DFT results

At the PET-OMAD-S (machine-learned potential) level, Cd2ZnSeTe2 (C222) shows a shear modulus (Hill average) of 19.93 GPa, a Young's modulus (Hill average) of 53.00 GPa, a Poisson's ratio (Hill average) of 0.329, a longitudinal speed of sound in a polycrystal of 3.483 km/s, a transverse speed of sound in a polycrystal of 1.756 km/s and an elastic Debye temperature of 196.1 K.

According to GGA-PBEsol, Li3TaSSe3 (R3m) has a shear modulus (Hill average) of 5.69 GPa, a Young's modulus (Hill average) of 14.42 GPa, an elastic constant C11 of 17.19 GPa, an elastic constant C12 of 4.72 GPa, an elastic constant C13 of 8.59 GPa and an elastic constant C33 of 14.89 GPa.

At the PET-MAD-S 1.6 (machine-learned potential) level, Ca2AuCu (Amm2) shows a shear modulus (Hill average) of 19.14 GPa, a Young's modulus (Hill average) of 50.04 GPa, a Poisson's ratio (Hill average) of 0.307, a longitudinal speed of sound in a polycrystal of 3.449 km/s, a transverse speed of sound in a polycrystal of 1.818 km/s and an elastic Debye temperature of 208.6 K.

According to SevenNet-0 (machine-learned potential), La2RuLi3 (R-3m) (remark: doubtful: the cell is unstable against strain in DFT) has a shear modulus (Hill average) of 13.51 GPa, a Young's modulus (Hill average) of 37.53 GPa, an elastic constant C11 of 79.39 GPa, an elastic constant C12 of 68.63 GPa, an elastic constant C13 of 28.13 GPa and an elastic constant C33 of 98.85 GPa.

At the PET-OMat-S (machine-learned potential) level, NbAu3 (Pmmn) shows a shear modulus (Hill average) of 50.03 GPa, a Young's modulus (Hill average) of 135.8 GPa, a Poisson's ratio (Hill average) of 0.357, a longitudinal speed of sound in a polycrystal of 3.754 km/s, a transverse speed of sound in a polycrystal of 1.772 km/s and an elastic Debye temperature of 227.3 K.

According to PET-OMat-S (machine-learned potential), RbK3Na2As2 (P3m1) has a shear modulus (Hill average) of 8.62 GPa, a Young's modulus (Hill average) of 21.41 GPa, an elastic constant C11 of 30.10 GPa, an elastic constant C12 of 10.80 GPa, an elastic constant C13 of 7.92 GPa and an elastic constant C33 of 16.76 GPa.

At the MACE-MPA-0 (machine-learned potential) level, RbKAg2Te2 (P-3m1) shows a shear modulus (Hill average) of 11.99 GPa, a Young's modulus (Hill average) of 30.19 GPa, an elastic constant C11 of 63.10 GPa, an elastic constant C12 of 29.19 GPa, an elastic constant C13 of 7.25 GPa and an elastic constant C33 of 18.52 GPa.

At the SevenNet-0 (machine-learned potential) level, hR24-WB3 shows a shear modulus (Hill average) of 117.1 GPa, a Young's modulus (Hill average) of 309.2 GPa, an elastic constant C11 of 493.4 GPa, an elastic constant C12 of 240.9 GPa, an elastic constant C13 of 197.8 GPa and an elastic constant C33 of 364.9 GPa.

At the PET-OMAD-S (machine-learned potential) level, In6NP2As3 (P3m1) shows a shear modulus (Hill average) of 26.32 GPa, a Young's modulus (Hill average) of 69.27 GPa, an elastic constant C11 of 100.5 GPa, an elastic constant C12 of 45.21 GPa, an elastic constant C13 of 38.25 GPa and an elastic constant C33 of 119.8 GPa.

Measurements on BaO (Fm-3m) find a shear modulus of 35.37 GPa (rock salt, 298 K, adiabatic, Hill average of single-crystal constants, ultrasonic pulse), a C11 of 125.7 GPa (single crystal, 293 K, ultrasonic), a C12 of 48.1 GPa (single crystal, 293 K, ultrasonic), a C44 of 34 GPa (single crystal, single-crystal ultrasonics) and a Poisson's ratio of 0.297 (isotropic average of measured elastic constants). At the PET-OMAD-S (machine-learned potential) level, rock-salt BaO shows a shear modulus (Hill average) of 38.11 GPa, a Young's modulus (Hill average) of 97.32 GPa, an elastic constant C11 of 132.6 GPa, an elastic constant C12 of 42.67 GPa, an elastic constant C44 of 34.13 GPa and a Poisson's ratio (Hill average) of 0.277.

At the PET-OMAD-S (machine-learned potential) level, B2Al3P3Sb2 (R3m) shows a shear modulus (Hill average) of 38.85 GPa, a Young's modulus (Hill average) of 100.6 GPa, an elastic constant C11 of 122.2 GPa, an elastic constant C12 of 49.20 GPa, an elastic constant C13 of 55.38 GPa and an elastic constant C33 of 183.9 GPa.

At the PET-OMat-S+D3(BJ) (machine-learned potential) level, ordered InP0.25Sb0.75 (P-4m2) shows a shear modulus (Hill average) of 20.07 GPa, a Young's modulus (Hill average) of 52.36 GPa, an elastic constant C11 of 77.52 GPa, an elastic constant C12 of 22.02 GPa, an elastic constant C13 of 35.36 GPa and an elastic constant C33 of 61.07 GPa.